First-principles data

Crystal, Symmetry, Case, Functional, Remark, Result, observed
Ba5Ga6O14, "P2_1/c, no. 14", temperature: 300, r²SCAN, -, lattice thermal conductivity in its best direction at 300 K by the Boltzmann equation in r2SCAN 1.59 W/(m K); mean lattice thermal conductivity with one isotope of each element at 300 K by the Boltzmann equation in r2SCAN 1.41 W/(m K); share of the heat-carrying phonons' scattering that is by four-phonon collisions at 300 K by the Boltzmann equation in r2SCAN 11.8 %; free path beyond which half of the heat is carried at 300 K by the Boltzmann equation in r2SCAN 13.4 nm; lattice thermal conductivity along a at 300 K by the Boltzmann equation in r2SCAN 1.55 W/(m K); lattice thermal conductivity along b at 300 K by the Boltzmann equation in r2SCAN 1.51 W/(m K), -
γ-InSe, R3m, -, r2SCAN+rVV10, -, shear modulus 16 GPa; Young's modulus 40 GPa, -
Ba2ZnO3, "C2/c, no. 15", -, "a learned potential, Reuss's bound at 300 K, on a structure that the potential relaxed and DFT didn't", -, Reuss bulk modulus at 300 K by a learned potential 79.7 GPa, -
MgAg5, P-62m, (11-21) surface, r²SCAN, -, surface energy 0.99 J/m2, -
ordered Cd0.8Zn0.2S, "R3m, no. 160", -, r²SCAN, -, lattice thermal conductivity in its best direction at 300 K by the Boltzmann equation in r2SCAN 7.83 W/(m K), -
BaZnF4, "Cmc2_1, no. 36", -, r²SCAN, -, electronic permittivity 2.43, -
LuCu4In, "P6_3mc, no. 186", -, r²SCAN, -, bulk modulus 121 GPa, -
Ba3ZnTa2O9, P-3m1, -, HSE06, -, formation energy -2.92 eV/atom, -
Sc6Bi5Te, P-62m, -, linear response in r2SCAN, -, electron-phonon coupling λ 0.14, -
RhCuGa2, "Cmme, no. 67", -, "r2SCAN, for the best-conducting or the mean polarisation", above a zero of ε1 at 0.37 eV that is too damped to count, energy of the lowest plasmon for the best-conducting or the mean polarisation 16.27 eV, -
Magnéli phase V4O7, -, -, "r2SCAN+U with independent particles and r2SCAN+U's gap, at long wavelengths", -, long-wave birefringence by independent particles 0.857; long-wave refractive index by independent particles 3.37, -
Fe3Si, "Fm-3m, no. 225", -, r²SCAN, -, formation energy -0.20 eV/atom, formation enthalpy -94.13 kJ/mol
zincblende MgSe, -, -, r²SCAN, -, bulk modulus 50 GPa, "MgSe (Fm-3m): bulk modulus 62.8 GPa (powder, energy-dispersive X-ray diffraction under pressure)"
CaGeN, "P4/nmm, no. 129", -, r²SCAN, -, theoretical band gap 0.00 eV, -
Y4ZrN5, I4/mmm, (110) surface, r²SCAN, -, surface energy 1.16 J/m2, -
Li3MoO4, "I-42m, no. 121", -, DD-RSH-CAM with spin-orbit coupling, -, theoretical excess of the least direct gap over the band gap by DD-RSH-CAM 0.04 eV, -